DFT results

- MgY2ScAs (P4/mmm): GGA-PBEsol (remark: without LO-TO splitting) highest zone-center phonon frequency 379 cm-1
- Ir2As2TeSe (P21): LDA hole mass (harmonic mean over directions) 0.392 m_e
- SrAg2PbCl6 (R-3), -1.5% axial strain in the [1-100] direction: r²SCAN lowest optical phonon at the zone centre (negative if imaginary) 37.04 cm⁻¹
- LiCl2 (P-1): HSE06 theoretical smallest direct gap 4.199 eV
- Cd3HgSTe3 (R3m): r2SCAN+D4+SOC theoretical band gap 0.00 eV
- Pb2As2STe4 (R3m): rVV10 volume 31.2 Å³/atom
- platinum (R-3m): LDA lowest optical phonon at the zone centre (negative if imaginary) 19.19 cm⁻¹
- Ca3Mg2Cu2As4 (P-3m1): vdW-DF3-opt1 (remark: doubtful: the gap is so narrow that the bands may be inverted) mean electron effective mass 0.39 m_e
- BaSrCaWO6 (I-4): r²SCAN (remark: doubtful: the cell and its end members may not have kept one structure) energy of mixing from Ba2CaWO6 and Sr2CaWO6 in the I4/m structure 5.520 meV/atom
- barium aluminum tantalate (P4/mmm): LDA theoretical smallest direct gap 1.198 eV
- BaAgIn2Ge (Imm2): r²SCAN (remark: doubtful: it relaxed to a cell whose proportions differ from the given one's by over 8%) formation energy -0.43 eV/atom
- Ba2RuTaO6 (Fm-3m): GGA-PBEsol volume 13.0 Å³/atom
- InAl6Sb3As4 (C2/m), under an applied pressure of 4 GPa: MACE-MPA-0 (machine-learned potential) lowest optical phonon at the zone centre (negative if imaginary) 50.88 cm⁻¹
- LiRuBr4 (I-4): PBEsol+SOC (remark: doubtful: a missing or small moment may come from starting with too little spin, or none) largest spin moment on one atom 0.725 μB
- Tl3GaP4 (Pm): GGA-PBEsol volume 25.2 Å³/atom
- Ni10SnSi (C2/m): AM05 density of states within about 0.4 eV of the Fermi level 1.276 states/eV per atom, spin polarisation near the Fermi level -16.34 %, largest spin moment on one atom 0.180 μB
- defect stannite zinc selenogallate (I-42m): HSE06 theoretical band gap 2.09 eV; vs observed: band gap 2.44 eV (defective stannite, single crystal, 0 K, temperature-dependent optical absorption)
- copper germanium sulphide (Imm2): HSE06 formation energy -0.43 eV/atom; vs observed: Cu2GeS3 (Cc): formation enthalpy -213.7 kJ/mol, or -0.3691 eV/atom (298 K, EMF)
- Zr2VMo (R-3m): PBEsol+SOC theoretical band gap 0.00 eV
- CoCuAl5 (Cm): GGA-PBEsol lowest optical phonon at the zone centre (negative if imaginary) 96.24 cm⁻¹, electron-phonon coupling constant λ 0.452, electrons' mean free path at 300 K 6.727 nm
- CdNi2Si2 (I4/mmm): HISS density of states within about 0.2 eV of the Fermi level 0.354 states/eV per atom
- ScHfZnGa (P4mm): rev-vdW-DF2 formation energy -0.41 eV/atom
- MgNb2Ni3 (P4/mmm): GGA-PBEsol (remark: without LO-TO splitting) highest zone-center phonon frequency 290 cm-1
- Cd2Hg3Te5 (R3m), -3% equibiaxial strain in (0001), other strain components zero: GGA-PBEsol lowest optical phonon at the zone centre (negative if imaginary) 14.63 cm⁻¹